According to PBEsol, ClO3ScSr2 in P4/nmm has a volume of 16.4 Å³/atom.
At the EAM (force field) level, AlMo4W3 in Pmmm (remark: without LO-TO splitting) shows a highest phonon wavenumber at q = 0 (without LO–TO splitting) of 301 1/cm.
According to r²SCAN+D3(BJ)+SOC, Ga2Li2SeTe3 in C2 has a computed smallest direct gap of 2.119 eV.
According to PBEsol, chalcopyrite magnesium silicon arsenide in I-42d (biaxially strained by -1.5% in the (001) plane) has a lowest optical phonon frequency at Γ (imaginary shown as negative) of 68.29 1/cm.
According to PBEsol, AgAl2CuSe4 in I-4 (remark: without LO-TO splitting) has a highest phonon wavenumber at q = 0 (without LO–TO splitting) of 361 1/cm.
According to TM, Si2V3W in Fmm2 (using the Ta3WSi2 cell parameters) has a computed bandgap of 0.00 eV.
According to PBEsol, AlCTiY2 in P4/mmm has a volume of 19.6 Å³/atom.
At the MACE-MPA-0 (machine-learned potential) level, MnInNO in Pmc21 (on the lattice of MgInNO) (remark: without LO-TO splitting) shows a highest phonon wavenumber at q = 0 (without LO–TO splitting) of 516 1/cm.
At the r²SCAN-L level, Ga2LaLuZr in I-4m2 shows a volume of 24.8 Å³/atom.
At the PBEsol+DMFT level, hcp titanium (biaxially strained by -2.4% in the (10-10) plane) shows a largest persistent d-electron local moment in the paramagnet of 0.144 μB, a largest instantaneous d-shell moment m_inst of 1.678 μB and a quasiparticle mass renormalization of 1.212.
According to AM05, CN4Ru2W3 in P3m1 (using the Ti2W3CN4 cell parameters) has a D(E) averaged from about 0.2 eV below to about 0.2 eV above EF of 0.497 states/eV per atom.
According to OFR2, Ir3Nb in P6_3/mmc (remark: doubtful: it includes the strain energy of another functional's geometry) has a ΔHf of -0.65 eV atom⁻¹.
At the MACE-MPA-0 (machine-learned potential) level, BaGa3Ru in I4mm shows a ΔHf of -0.33 eV atom⁻¹.
According to PET-OMAD-S (machine-learned potential), BiNY2 in P4/nmm (biaxially strained by -1% in the (110) plane) has a lowest optical phonon frequency at Γ (imaginary shown as negative) of 51.53 1/cm.
According to HSE06, Ba2AlNbO6 in Fm-3m (+2% uniaxial strain along [111]) has a computed bandgap of 4.38 eV.
According to r2SCAN, F3KLi2 in Immm has an average electron effective mass of 0.64 m_0.
According to vdW-DF-cx, monoclinic wolframite-type cupric tungstate (biaxially strained by +3% in the (010) plane) (remark: not the ground state; doubtful: the run may have ended in a false, metastable or unconverged electronic or spin state) has a total magnetic moment per atom of 0.00 μB per atom.
According to rMS-RPBEl, C2CuGaZr4 in P-6m2 (remark: doubtful: it includes the strain energy of another functional's geometry) has a ΔHf of -0.62 eV atom⁻¹.
Experiment gives ZrCo2 (Fd-3m) a volume of 13.89 Å³/atom (diffraction). According to PBEsol, C15 ZrCo2 in Fd-3m has a volume of 13.1 Å³/atom.
At the EAM (force field) level, Pt5W in P-62m shows an arithmetic mean of the Voigt and Reuss shear moduli of 42.49 GPa, an E_VRH of 120.0 GPa, an elastic modulus C11 of 313.7 GPa, an elastic modulus C12 of 216.6 GPa, an elastic modulus C13 of 167.5 GPa and an elastic modulus C33 of 328.9 GPa.
According to PBEsol, TaTiW8 in P-1 (remark: without LO-TO splitting) has a highest phonon wavenumber at q = 0 (without LO–TO splitting) of 312 1/cm.
According to r2SCAN, Ge4SeTe3 in Cmmm has a volume of 25.5 Å³/atom.
At the DSH+SOC level, half-Heusler GePtTi in F-43m (biaxially strained by -1.5% in the (110) plane) shows a computed bandgap of 1.27 eV.
According to PET-OMat-S (machine-learned potential), LiMgSeI in R3m has an arithmetic mean of the Voigt and Reuss shear moduli of 9.75 GPa, an E_VRH of 26.18 GPa, an elastic modulus C11 of 47.39 GPa, an elastic modulus C12 of 23.37 GPa, an elastic modulus C13 of 16.49 GPa and an elastic modulus C33 of 43.19 GPa.
According to r2SCAN, AlCaGe2In in P3m1 (remark: without LO-TO splitting) has a highest phonon wavenumber at q = 0 (without LO–TO splitting) of 272 1/cm.
At the r2SCAN level, Au2SbSc in P4/mmm shows a ΔHf of -0.54 eV atom⁻¹.
At the r²SCAN+D3(BJ)-ATM level, Rb3K3OTe2 in Fmm2 shows a computed bandgap of 1.86 eV.
At the SevenNet-l3i5 (machine-learned potential) level, Bi2Cs2MgSr in P-4m2 shows a ΔHf of -0.58 eV atom⁻¹.
At the PET-OMat-S (machine-learned potential) level, AlCoRuTa in P4mm shows an elastic modulus C44 of 85.93 GPa, a Poisson's ratio (Voigt–Reuss–Hill average) of 0.317, a longitudinal sound speed in the polycrystalline material of 5.348 km/s, a vt (polycrystal) of 2.766 km/s and a ΘD (elastic) of 381.8 K.
According to PBEsol, F2N2SiSr2 in P-3m1 has a computed bandgap of 1.40 eV.
According to PBEsol, SnSi2C3 in Imm2 has a maximum phonon frequency at Γ (simulation cell) of 825.9 1/cm and an enthalpy of mixing ΔH_mix from the F-43m end members SiC and SnC of 46.94 meV per atom.
At the HSE06 level, C3Ca3Se in Cmmm (uniaxial [010] strain of +0.5%) shows a computed bandgap of 1.02 eV.